HfRhPtAu in Pmmm / LDA / theoretical band gap E_g 0.0 eV
monoclinic Cd2HgS3SeZn in Pm, No. 6 / PBEsol / polycrystalline P-wave velocity 3.877 km/s / S-wave velocity of the polycrystalline material 1.820 km/s / θ_D from elastic constants 210.9 K
HgTe in P42/mnm / HSE06 / mean atomic volume 37 Å³/atom [experiment: HgTe (F-43m): volume = 33.85 Å³/atom (diffraction)]
3R-tungsten(IV) sulfide, at 6 GPa / r2SCAN+D3(BJ) / mean atomic volume 16 Å³/atom [experiment: WS2 (R3m) at ambient pressure: volume = 17.74 Å³/atom (diffraction)]
orthorhombic Cd4HgS4Te in Imm2, No. 44, +1% biaxial strain in the (001) plane / LDA / strain energy E_s 0.780 meV/atom / mean biaxial stress (tension positive) 0.476 GPa
trigonal MoN2V in P-3m1, No. 164 / HSE06 / mean atomic volume 9 Å³/atom
Zn2SnSiAs4 in I-4 / r2SCAN+D3(BJ) / theoretical band gap E_g 1.1 eV
cubic Ca6S8Sn in Fm-3m, No. 225 / r2SCAN / theoretical min. direct gap 1.548 eV